Zr4PtCd (P4/mmm) was studied in GGA-PBEsol, where its formation enthalpy equals -0.42 eV atom⁻¹.
Within r2SCAN meta-GGA, ScSrHO2 (P4/mbm, tetragonal) is found to have a formation enthalpy of -2.68 eV atom⁻¹.
ScPtTe4 (P-3m1, trigonal) was studied in rev-vdW-DF2, where its formation enthalpy equals -0.70 eV atom⁻¹.
LiInF4 (Pbcn) was studied in r2SCAN+rVV10, where its formation enthalpy equals -2.98 eV atom⁻¹.
BeLuF5 (Pnma, orthorhombic) was studied in r2SCAN meta-GGA, where its formation enthalpy equals -3.94 eV atom⁻¹.
MgNi2Be3 (P6/mmm) was studied in r2SCAN meta-GGA, where its formation enthalpy equals -0.24 eV atom⁻¹.
Within r2SCAN+rVV10, InBiTe2 (R-3m, rhombohedral) is found to have a formation enthalpy of -0.29 eV atom⁻¹.
Within r2SCAN meta-GGA, PdSrN (P6_3/mmc, hexagonal) is found to have a formation enthalpy of -0.16 eV atom⁻¹.
Within r2SCAN meta-GGA, Li3PdHF2 (R3m) is found to have a formation enthalpy of -1.92 eV atom⁻¹.
AuRb3CsSb (Cmcm, orthorhombic) was studied in r2SCAN meta-GGA, where its formation enthalpy equals -0.43 eV atom⁻¹.
TlSrCO3F (P-6m2, hexagonal) was studied in r2SCAN meta-GGA, where its formation enthalpy equals -2.28 eV atom⁻¹.
Within r2SCAN+rVV10, ZnPdSr2Sb2 (P-6m2, hexagonal) is found to have a formation enthalpy of -0.89 eV atom⁻¹.
GaScO3 (P6_3cm, hexagonal) was studied in r2SCAN meta-GGA, where its formation enthalpy equals -2.97 eV atom⁻¹.
Within r2SCAN+D4, BiAsO4 (I4_1/a, tetragonal) is found to have a formation enthalpy of -1.49 eV atom⁻¹. As measured, BiAsO4 (phase not stated) has a formation enthalpy of -795.21 kJ/mol, or -1.3736 eV/atom (298.15 K).
Within r2SCAN+rVV10, Ru6MgP4 (P-6m2, hexagonal) is found to have a formation enthalpy of -0.61 eV atom⁻¹.
Na3BF6 (P2_1/m, monoclinic) was studied in r2SCAN+rVV10, where its formation enthalpy equals -3.07 eV atom⁻¹.
Within r2SCAN+rVV10, alpha-BeBr2 is found to have a formation enthalpy of -1.14 eV atom⁻¹. In experiments on it, the formation enthalpy is -88.4 kcal/mol, or -1.28 eV/atom (298 K).
Within r2SCAN+rVV10, MnSr2LiH6 (P-3m1, trigonal) is found to have a formation enthalpy of -0.52 eV atom⁻¹.
Within vdW-DF-cx, MoNb2Te2 (I4/mmm, tetragonal) is found to have a formation enthalpy of -0.26 eV atom⁻¹.
Within r2SCAN meta-GGA, PON (Pmmn, orthorhombic) is found to have a formation enthalpy of -0.95 eV atom⁻¹. Experiment gives PON (alloy, I-42d) a formation enthalpy of -371.7 kJ/mol, or -1.284 eV/atom (298 K, high-temperature solution calorimetry in sodium molybdate melt).
BiBa2TlS4 (Cm, monoclinic) was studied in r2SCAN+rVV10, where its formation enthalpy equals -1.48 eV atom⁻¹.
Within r2SCAN+rVV10, InAsO4 (I-4, tetragonal) is found to have a formation enthalpy of -1.47 eV atom⁻¹. Measurements on InAsO4 (phase not stated) find a formation enthalpy of -233.8 kcal/mol (298 K).
In2YbSr2H2 (I4/mmm, tetragonal) was studied in r2SCAN meta-GGA, where its formation enthalpy equals -0.61 eV atom⁻¹.
Within r2SCAN meta-GGA, Al2NiMg (Fm-3m, cubic) is found to have a formation enthalpy of -0.13 eV atom⁻¹.
Within r2SCAN+rVV10, LiPb2SbTe4 (R-3m) is found to have a formation enthalpy of -0.48 eV atom⁻¹.
Ag2BaGeSe4 (I222, orthorhombic) was studied in r2SCAN+rVV10, where its formation enthalpy equals -0.84 eV atom⁻¹.
Mo2ReAlSi5 (Fmm2) was studied in r2SCAN meta-GGA, where its formation enthalpy equals -0.47 eV atom⁻¹.
OsTi2 (P-3m1, trigonal) was studied in r2SCAN meta-GGA, where its formation enthalpy equals -0.56 eV atom⁻¹.
Within r2SCAN meta-GGA, Ti2BeAlB (Pmma) is found to have a formation enthalpy of -0.52 eV atom⁻¹.
Within r2SCAN+rVV10, P4O6S4 (I-4c2, tetragonal) is found to have a formation enthalpy of -1.35 eV atom⁻¹.
Within r2SCAN meta-GGA, double perovskite TaAlCa2O6 is found to have a formation enthalpy of -3.37 eV atom⁻¹.
AlNiSi2P4 (I-42m, tetragonal) was studied in r2SCAN meta-GGA, where its formation enthalpy equals -0.37 eV atom⁻¹.